Calculated properties

* Ge2BiAsTe5 in P3m1, trigonal, P3m1 chemical order, 10% hetero-pairs: rev-vdW-DF2 atomic volume 29.1 A^3/atom
* Fe3CoPt3Ni5 in Pmm2, orthorhombic: GGA-PBEsol atomic volume 11.9 A^3/atom
* TiMo in Cmmm, orthorhombic, biaxial ε∥ = +1%, (001) plane: AM05 atomic volume 15.6 A^3/atom
* Cs4SnS4 in P-43m, cubic: GGA-PBE atomic volume 40.1 A^3/atom
* SrScCuS3 in Cmcm: MACE-MPA-0 (machine-learned potential) atomic volume 20.2 A^3/atom
* CoAgAl in I4mm, tetragonal: GGA-PBEsol atomic volume 13.4 A^3/atom
* HgZn5Se6 in Pm, +2% biaxial strain in the (001) plane: r²SCAN atomic volume 24.4 A^3/atom
* Pb4Mg4S7Se in Cm, monoclinic: CHGNet 0.3.0 (machine-learned potential) (remark: doubtful: it relaxed to a cell whose proportions differ from the given one's by over 8%) atomic volume 27.9 A^3/atom
* In4Ga4As3Sb5 in Pmm2: PET-OMat-S (machine-learned potential) atomic volume 30.7 A^3/atom
* zirconium(III) nitride (ZrN) in P63/mmc, hexagonal: GGA-PBEsol atomic volume 12.3 A^3/atom [lab value: ZrN (Fm-3m): volume = 11.99 Å³/atom (diffraction)]
* zinc-blende GaSb in F-43m, +1.5% biaxial strain in the (001) plane: PW91 atomic volume 30.3 A^3/atom
* Al7PAs6 in R3: PET-MAD-S 1.6 (machine-learned potential) atomic volume 22.6 A^3/atom
* SnReSe4 in P-6m2, +1.6% biaxial strain in the (0001) plane: rev-vdW-DF2 atomic volume 23.4 A^3/atom
* Hf9Nb in P-6m2, at 10 GPa: PET-OMat-S (machine-learned potential) atomic volume 20.3 A^3/atom
* GaPb3 in P63/mmc, hexagonal, biaxial ε∥ = +2%, (0001) plane: GGA-PBE atomic volume 30.0 A^3/atom
* ZrTa3Si4 in Pm, monoclinic: LDA atomic volume 15.2 A^3/atom
* Co4MgGe in P-6m2, hexagonal: GGA-PBE atomic volume 12.1 A^3/atom
* Hf6AlSiC4 in P-6m2: GGA-PBE atomic volume 15.0 A^3/atom
* CdZn3S3Se in Cm, +0.8% biaxial strain in the (001) plane: LDA atomic volume 20.7 A^3/atom
* Cs2TlPb3I9 in P-3m1, trigonal: GGA-PBE atomic volume 51.8 A^3/atom
* Lu3Sc2N5 in R-3m, rhombohedral: GGA-PBEsol atomic volume 12.3 A^3/atom
* beta-trisilicon tetranitride, pressurized to 9 GPa: GGA-PBEsol atomic volume 10.2 A^3/atom [lab value: Si3N4 (P63/m) at ambient pressure: volume = 10.40 Å³/atom (295 K, diffraction)]
* Au3In2 in P-3m1: r²SCAN atomic volume 21.2 A^3/atom
* KGdSeTe in R3m, rhombohedral, biaxial ε∥ = +0.75%, (0001) plane: MACE-MPA-0+D3(BJ) (machine-learned potential) atomic volume 32.1 A^3/atom
* GaAs in P63/mmc: PET-OMAD-S (machine-learned potential) atomic volume 19.0 A^3/atom [lab value: GaAs (F-43m): volume = 22.59 Å³/atom (diffraction)]
* hexagonal Laves phase TiFe2: PET-OMat-S (machine-learned potential) atomic volume 12.7 A^3/atom [lab value: volume = 12.89 Å³/atom (diffraction)]
* scandium monotelluride (ScTe) in P63/mmc, hexagonal: GGA-PBEsol atomic volume 24.4 A^3/atom [lab value: volume = 24.71 Å³/atom (293 K, diffraction)]
* ordered InP0.5As0.5 in P3m1, trigonal: GGA-PBEsol atomic volume 26.8 A^3/atom
* SrMgS2 in P4/mmm, tetragonal: AM05 atomic volume 22.9 A^3/atom
* SrBaZr2O6 in P4/mmm, tetragonal, uniaxial [100] strain of +1.5%: GGA-PBEsol atomic volume 14.5 A^3/atom
* AlIn3Sb2Bi2 in Fmm2, orthorhombic, uniaxial [010] strain of -2%: MACE-MPA-0 (machine-learned potential) (remark: doubtful: it relaxed to a cell whose proportions differ from the given one's by over 8%) atomic volume 32.0 A^3/atom
* greenockite (cadmium monosulfide), biaxial ε∥ = -0.8%, (0001) plane: LDA atomic volume 23.5 A^3/atom [lab value: unstrained CdS (P63mc): volume = 25.12 Å³/atom (diffraction)]